[r2SCAN] TaP (space group I41md), free-standing 0.77 nm diameter [110] nanowire, 14 atoms per repeat, as Ta7P7, 300 K, current along the wire, by projection on atomic spheres (remark: partly reconstructed from the ideal cut): proportion of the total ballistic conductance G_bal on atoms with reduced coordination = 90.0 %
[r2SCAN] LaNi5P3 (space group Cmcm), axes a < c < b: lattice parameter a = 3.616 Å, lattice constant b = 11.624 Å, length of lattice vector c = 11.453 Å; vs lab value: a = 3.642, b = 11.716, c = 11.494 Å (diffraction, on the paper's own axes)
[r2SCAN-D4//ωB97X-D3(BJ)] electron-impact ion-pair formation from gas-phase MoCl₂Br₂ giving MoClBr₂⁺ and Cl⁻ (remark: not checked against measurements): minimum energy thermochemically required for the reaction at 0 K = 8.65 eV
[HSE06] one extra H2O molecule (intact or dissociated into two OH groups) in a-InGaZnO₄ (cooling rate 270 K/ps), at a site beside a void where it rests at charge 0 as two hydroxyls, with O bonded to Ga at 1.91 Å, In at 2.22 Å, Zn at 2.35 Å, and O bonded to Zn at 2.00 Å, Zn at 2.06 Å, In at 2.25 Å, Fermi level at the conduction band minimum, against water vapour (remark: a learned potential made the glass; not checked against measurements, and a related check on crystals missed; without dispersion; one site in one model; includes a lasting rearrangement of the glass): formation energy in charge state 0 = -1.37 eV
[RPBE//rev-vdW-DF2] CHNC adsorbed on Ru(0001) (remark: the same calculation in rev-vdW-DF2 missed its lab check): ΔE_form with CH₄, NH₃ and H₂ gases as the energy reference = 4.08 eV
[PBE0-D3(BJ)/SMD//B3LYP-D4] aqueous cleavage of the Si-O bond of Si(OSi(OH)3)F2-OSi(OH)3 (a cluster model of SiO2) by HF, 3 extra explicit H2O, [etchant] = 1 M, associative pathway (remark: this method missed its lab check): free energy of the pre-reaction complex with respect to the isolated reactants at 25 °C = 5.1 kJ/mol, relative Gibbs energy of TS1 (Si-F bond forming and H transfer, 25 °C, separated reactants taken as zero) = 35.5 kJ/mol, G_rel of the 1st intermediate (adduct, T = 25 °C, referenced to separated reactants) = 11.2 kJ/mol, G_rel of intermediate 2 (adduct, 25 °C, reference: reactants at infinite separation) = 25.2 kJ/mol, free energy of the third transition state (Si-O bond breaking) with respect to the isolated reactants at 25 °C = 32.4 kJ/mol, Gibbs free energy change from the separated reactants to the product complex at 25 °C = 22.9 kJ/mol
[rev-vdW-DF2] interstitial atom of H sitting inside the free-standing InSe monolayer (remark: one charge is never the lowest in HSE06 (negative U); such values missed their lab check): (+1/0) CTL above the VBM = 1.32 eV, (+1/0) CTL below the CBM = 0.14 eV, (+1/0) charge transition level relative to the vacuum level = -4.84 eV, (0/-1) CTL above the VBM = 1.00 eV, (0/-1) CTL below the CBM = 0.46 eV, (0/-1) charge transition level relative to the vacuum level = -5.16 eV
[HSE06-D3(BJ)//r2SCAN+rVV10] pristine Ge(100) in the p(2×2) asymmetric-dimer structure, etch step SF4(g) → F (on 1 Ge) + SF3 (on 1 Ge) (SF4 breaking its S-F bond), cell area 1.28 nm² (remark: its k-points omit Γ, so the gap may be too wide): computed initial thin-slab band gap including surface states = 0.75 eV, position of the slab's highest filled level prior to reaction, with the vacuum level set to zero = -5.09 eV, vacuum-aligned LUMO level of the starting slab = -4.34 eV, computed energy gap Eg of the thin slab with its surface states after reaction, before product desorption = 0.99 eV
[PBEsol (partly with r2SCAN force constants) + T-matrix and Boltzmann transport] α-Al₂O₃, Fe_{Al} center, defect conc. 1E20/cm3, q = +2, 3 unpaired e⁻, directional avg., excl. free-carrier scattering (remark: the same calculation in r2SCAN missed its lab check on dopants that give free carriers; the defect's scattering is probably a little low; leaves out scattering by the defect's spin or reorientation): lattice thermal conductivity at 300 K with a boundary scattering length of 20 nm = 11.0 W/m·K, lattice thermal conductivity at 300 K with a boundary scattering length of 100 nm = 17.7 W/m·K, lattice thermal conductivity at 300 K with a boundary scattering length of 1000 nm = 26.2 W/m·K
[r2SCAN] P63mc 4H-SiC with 2.08% B occupancy of the C sublattice (1.0×10²¹ cm⁻³), periodically repeated neutral dopants, k site coordinated by 4 Si, r2SCAN lattice constants of the pristine host, site symmetry 3m, no SOC (remark: the same calculation in HSE06 missed its lab check; another form is close in energy, and other methods may prefer it; the mass is rough, as the band is strongly mixed): hole optical mass = 1.42 m_e, bare free-carrier plasmon energy = 0.988 eV
[LAK on r2SCAN geometries] amorphous InGaO_x (In/Ga = 1/2), O atom (bonded to 1 In and 2 Ga; 2.91 Å from the defect) at an O vacancy holding one H (charge +1; as H on metal; the missing O was bonded to 4 Ga; nearest metals Ga at 1.8 Å, Ga at 2.0 Å, Ga at 2.2 Å, Ga at 2.2 Å and Ga at 3.3 Å) (remark: such values missed their lab check; a learned potential made the glass): ¹⁷O quadrupole coupling constant (C_Q) = 5.06 MHz
[HSE06 on r2SCAN geometries] amorphous oxide with a metal composition of In:Ga:Zn = 1:1:2, O atom (bonded to 2 Ga and 1 Zn; 2.22 Å from the defect) at an O vacancy (charge +2; the missing O was bonded to 2 Ga and 1 Zn; nearest metals Ga at 2.1 Å, Zn at 2.4 Å, Zn at 3.1 Å, Ga at 3.2 Å and Zn at 3.5 Å) (remark: such values missed their lab check; a learned potential made the glass): ¹⁷O quadrupole coupling constant (C_Q) = 5.37 MHz